Calculated properties

Task: estimate the DFT-PBEsol result for CrSi (P213).
Answer: D_calc 5.622 g/cc, average distance from each atom to its closest neighbor 2.291 Å, unit-cell parameter a 4.557 Å and mean bond length between the Cr site and its 13 nearest neighbours 2.607 Å
In experiments on CrSi (P213), the density is 5.43 g/cm³ (cubic, theoretical density) and a = 4.629 Å (cubic B20, X-ray diffraction).

Task: estimate the DFT (r2SCAN) result for ordered Na0.5Li0.5YS2 (P-1) (P-1 order).
Answer: D_calc 3.257 g/cc, average distance from each atom to its closest neighbor 2.661 Å, unit-cell parameter a 6.795 Å, lattice parameter b 7.836 Å and cell parameter along the c axis 7.885 Å